First-principles data

- FeSbO4 in F222, +2.4% biaxial strain in the (100) plane: PBE+U maximum site-projected spin moment 4.226 μB
- tetragonal potassium cobalt fluoride (KCoF3) in No. 123: HSE06 hybrid DFT maximum site-projected spin moment 2.784 μB; vs experiment: ordered moment = 3.33 μB (powder, for Co, neutron diffraction)
- tetragonal cobalt tantalate (CoTa2O6) in No. 136, FM ordering: DFT-LDA maximum site-projected spin moment 2.468 μB
- tetragonal chromium nitride (CrN) in No. 139, biaxial ε∥ = +1%, (001) plane: SCAN maximum site-projected spin moment 2.524 μB; vs experiment: unstrained CrN (phase not stated): ordered moment = 2.4 μB (for Cr, 77 K)
- orthorhombic LuFe6Ga6 in No. 71: DFT (PBE) maximum site-projected spin moment 1.950 μB
- rhombohedral Bi2FeInO6 in No. 146: DFT (PBE) maximum site-projected spin moment 3.934 μB
- orthorhombic La2Ni3Si6 in No. 63: DFT (PBE) maximum site-projected spin moment 0.000 μB
- orthorhombic MnZn3SeTe3 in No. 38, at a pressure of 4 GPa: DFT (PBEsol) maximum site-projected spin moment 4.030 μB
- hexagonal Sr3PbV2O9 in No. 190: r2SCAN meta-GGA maximum site-projected spin moment 0.000 μB
- hexagonal Mg4FeGaO7 in No. 194: r2SCAN meta-GGA maximum site-projected spin moment 4.180 μB
- K3Mn2O4 in Fddd: PBE+U maximum site-projected spin moment 4.300 μB
- NaCrSe2 in R-3m: DFT-LDA maximum site-projected spin moment 2.879 μB; vs experiment: ordered moment = 2.3 μB (for Cr, neutron diffraction)
- monoclinic FeCoB2 in No. 11, biaxial ε∥ = -1.2%, (010) plane: DFT (PBEsol) maximum site-projected spin moment 0.715 μB, E_strain 2.928 meV per atom, average in-plane normal stress (+ tensile, − compressive) -5.154 GPa
- trigonal LaCrTeO6 in No. 163, uniaxial [11-20] strain of +1.5%: DFT (PBEsol) maximum site-projected spin moment 2.689 μB, E_strain 1.375 meV per atom, σ_uniaxial (tensile > 0) 2.331 GPa
- orthorhombic CdVO3 in No. 63, Cmc21 symmetry before relaxation: r2SCAN meta-GGA maximum site-projected spin moment 1.021 μB, relative energy vs. the Cmcm polymorph 0.00 meV per atom
- Ti2Rh5Cu2Al5 in P4mm: rev-vdW-DF2 (remark: doubtful) maximum site-projected spin moment 0.077 μB
- hexagonal LuMn6Pb6 in No. 191: DFT (PBE) maximum site-projected spin moment 3.270 μB
- rhombohedral CdMn2SnO6 in No. 146: BLYP maximum site-projected spin moment 4.009 μB
- rhombohedral BiFe2AlO6 in No. 146, biaxial ε∥ = -4.5%, (0001) plane: DFT (PBE) maximum site-projected spin moment 3.352 μB, E_strain 41.71 meV per atom, average in-plane normal stress (+ tensile, − compressive) -12.82 GPa
- W2MnC2 in P4/mbm: DFT (PBE) maximum site-projected spin moment 1.700 μB
- tetragonal Cs6CoZnCl10 in No. 121, -2.4% strain along the [110] axis, no transverse cell relaxation: DFT (PBEsol) maximum site-projected spin moment 2.377 μB, E_strain 1.795 meV per atom, σ_uniaxial (tensile > 0) -0.617 GPa
- LuFeO3 in P63cm: DFT (PBE) maximum site-projected spin moment 3.518 μB; vs experiment: ordered moment = 2.84 μB (for Fe, 6 K, neutron diffraction)
- Pb2FeNbO6 in Pmm2, spins alternating (001) planes: B3LYP maximum site-projected spin moment 4.114 μB; vs experiment: PbFe0.5Nb0.5O3 (alloy, rhombohedral perovskite, R3): ordered moment = 2.55 μB (polycrystal, for Fe, 4.2 K, neutron diffraction)
- ScFeCl6, sheet: HSE06 hybrid DFT maximum site-projected spin moment 4.078 μB